Computed values

Compound	Space group	System	Method	Remark	Result	experiment
Mg7Sb	P-6m2	-	mBEEF	doubtful	density of states within about 0.4 eV of the Fermi level 0.372 states/eV per atom	-
CsVMo2O8(10-10) slab	P-3m1	14.7 Å thick	DFT-r2SCAN	-	net magnetic moment 0.17 μB per atom	-
Rh2Au3Zn4	P-3m1	-	r2SCAN+SOC	-	density of states within about 0.4 eV of the Fermi level 0.256 states/eV per atom	-
Hg4ZnSe4Te(1 0 0) slab	Imm2	8.6 Å thick	SCAN+rVV10	-	electron affinity 4.73 eV	-
Co2Ni3Cu	P-3m1	neutral Ni monovacancy, 36-atom host supercell	r2SCAN+rVV10	-	density of states within about 0.4 eV of the Fermi level 0.962 states/eV per atom; spin polarisation near the Fermi level -70.50 %; net spin moment of the cell 33.47 μB; largest spin moment on one atom 2.023 μB	-
Pd20Te7	R-3	Fe substituting for Pd (site 1 of 4), 1 in 20	DFT-r2SCAN	-	lattice constant a 11.92 Å; lattice constant c 11.30 Å; mean distance from the doped site to its 10 nearest neighbours 2.757 Å; change in volume per atom -0.146 %	-
ordered Hf0.5Zr0.5Zn2	F-43m	substitutional Ti on the Hf site, site fraction 1/4	r2SCAN+rVV10	-	substitution energy -1.02 eV	-
LiYW2O8	P2/c	neutral W-on-Y antisite defect, vs. pure elements, 48 atoms/cell	optB86b-vdW	doubtful: it includes the strain energy of another functional's geometry	formation energy 7.16 eV	-
SrMgPt2Sn	I-4m2	-	DFT-HSE06	-	density of states within about 0.2 eV of the Fermi level 0.367 states/eV per atom	-
half-Heusler TaCoSn	F-43m	-	DFT-r2SCAN	-	lattice constant a 5.922 Å; density 11.47 g/cm³; mean distance to the nearest neighbour 2.564 Å; shortest distance between two atoms 2.564 Å	a = 5.94 Å
zero-dimensional perovskite Cs4PbBr6	R-3c	substitutional Au on the Pb site, site fraction 1/4	DFT-PBEsol	-	net spin moment of the cell 1 μB; largest spin moment on one atom 0.368 μB	-
RuAgCu2	-	(11-20) slab, thickness ≈ 8 Å, Rh substituted for the outermost Ag	HISS	-	density of states within about 0.2 eV of the Fermi level 0.421 states/eV per atom	-
W2Co3Pt4	C2/m	-	vdW-DF2	doubtful: it includes the strain energy of another functional's geometry	formation energy 0.02 eV per atom	-
Co2ZnGe(1 1 0) slab	P4/mmm	10.0 Å thick	DFT-HSE06	-	work function 4.72 eV	-
Mg2Sc3Cu	P4/mmm	-	MS0	-	density of states within about 0.4 eV of the Fermi level 0.796 states/eV per atom	-
La3Y5S8	R-3m	P substituting for S (next to 2 La and 4 Y), 1 in 16	DFT-r2SCAN	-	density of states within about 0.4 eV of the Fermi level 0.465 states/eV per atom	-
Be17Ta2	R-3m	neutral Ta monovacancy, 38-atom host supercell	DFT-r2SCAN	-	density of states within about 0.4 eV of the Fermi level 0.170 states/eV per atom	-
ordered MgSe0.8Te0.2	I4/m	-	DFT-r2SCAN	-	volume 21.6 Å³ per atom	-
SrPb2Te3	P-3m1	(11-20) surface, 11.5 Å film	DFT-HSE06	-	electron affinity 3.32 eV	-
Pd6AgAlGa	Fmm2	-	vdW-DF-cx	doubtful: it includes the strain energy of another functional's geometry	formation energy -0.45 eV per atom	-
Ir3Si2(11-20) slab	P-3m1	4.0 Å thick	HSE12	-	calculated band gap 0.00 eV	-
FeGe5N6O3	P1	distant pair	DFT-PBEsol	-	net spin moment of the cell 8 μB; largest spin moment on one atom 2.802 μB; interaction energy of the pair (negative for attraction) -0.080 eV	-
Ag2HgBr4	I-42m	-	DFT (LDA)	doubtful: it includes the strain energy of another functional's geometry	formation energy -0.52 eV per atom	-
CaPt2Ga2(1 0 0) slab	P4/nmm	8.2 Å thick	PET-MAD-S 1.6 (machine-learned potential)	-	surface energy 1.10 J/m²	-